* CoNi6Pt (R-3m): EAM (force field) volume 11.2 Å3/atom
* BaTaO3 (Pm-3m): SevenNet-l3i5 (machine-learned potential) volume 14.1 Å3/atom
* InAl3P2As2 (Pmm2), +1.6% uniaxial strain along [100]: MACE-MPA-0 (machine-learned potential) volume 23.4 Å3/atom
* AlN3Ti4 (P63/mmc), +0.8% equibiaxial strain in (0001): GFN1-xTB (tight binding) volume 10.3 Å3/atom; vs experiment: unstrained AlN3Ti4 (P63/mmc): volume = 11.33 Å³/atom (diffraction)
* AgCu2Pd (P4/mmm), +1.5% equibiaxial strain in (001): SevenNet-0 (machine-learned potential) volume 14.3 Å3/atom
* BiO6Sr2Ta (Pmm2): vdW-DF2 volume 18.1 Å3/atom
* Al2CoPt (Fm-3m): SevenNet-0 (machine-learned potential) volume 13.0 Å3/atom
* FeRu (Fd-3m): LDA (remark: not the ground state; doubtful) volume 11.6 Å3/atom
* ordered Ta0.5Nb0.5P (Imm2), -2% equibiaxial strain in (001): PET-MAD-S 1.6 (machine-learned potential) volume 15.5 Å3/atom
* Zr2MoRu3Si3 (Amm2): PET-OMat-S (machine-learned potential) volume 15.4 Å3/atom
* Au3Cu4 (Imm2), -2% equibiaxial strain in (001): EAM (force field) (remark: doubtful: it relaxed to a cell whose proportions differ from the given one's by over 8%) volume 13.6 Å3/atom
* ZrTiGeSi3 (C2), -1% biaxial strain in the (001) plane: PBE volume 15.7 Å3/atom
* NbPS (Immm), uniaxially strained by +0.5% along [100]: PBEsol volume 15.8 Å3/atom; vs experiment: unstrained NbPS (Immm): volume = 16.08 Å³/atom (diffraction)
* C15 Zn2Zr, at 5 GPa: MACE-MPA-0 (machine-learned potential) volume 16.0 Å3/atom; vs experiment: Zn2Zr (Fd-3m) at ambient pressure: volume = 16.86 Å³/atom (diffraction)
* W2SSe3 (P2/m), -1% biaxial strain in the (001) plane: MACE-MPA-0+D3(BJ) (machine-learned potential) volume 19.6 Å3/atom
* Y2ScInN4 (R3m): MACE-MPA-0 (machine-learned potential) volume 13.5 Å3/atom
* BaCaTi2O6 (P4/mmm), +2% uniaxial strain along [001]: rigid-ion Morse (force field) volume 12.2 Å3/atom
* rock-salt BaS (Fm-3m): PBEsol volume 32.2 Å3/atom; vs experiment: volume = 32.58 Å³/atom (diffraction)
* Cs2PbGeCl6 (P4/mmm): PBE volume 34.2 Å3/atom
* Cs6O2ICl (P-6m2): SevenNet-l3i5 (machine-learned potential) volume 41.3 Å3/atom
* ordered Si0.5Ge0.5 (I-4m2): LDA volume 16.4 Å3/atom
* HfNbO8W2 (P2/m): PBEsol volume 11.6 Å3/atom
* Ag2Cu3Al3 (C2/m): PET-OMat-S (machine-learned potential) volume 14.7 Å3/atom
* HfZr4C2N3 (R-3m): PBEsol volume 12.2 Å3/atom
* CdO2Sn (P21/m): PBE+D3(BJ) volume 17.1 Å3/atom
* delafossite AgInO2 (R-3m): PBEsol volume 14.6 Å3/atom; vs experiment: volume = 14.63 Å³/atom (diffraction)
* ordered Ga1.5Al1.5BiN2 (Cm): PET-OMat-S (machine-learned potential) volume 16.2 Å3/atom
* W3Mo2N5 (P-6m2), +0.8% uniaxial strain along [11-20]: PBEsol volume 10.1 Å3/atom
* NiO6Ti2Zn (R3), uniaxially strained by -2% along [1-100]: PBEsol volume 10.0 Å3/atom
* In2LuTm (Fm-3m): PBE volume 26.3 Å3/atom
* MoSe3SnTe (P3m1): optB88-vdW volume 26.2 Å3/atom
* Pb2Se2SnTe (I4mm), uniaxially strained by -2.25% along [100]: PBE volume 31.4 Å3/atom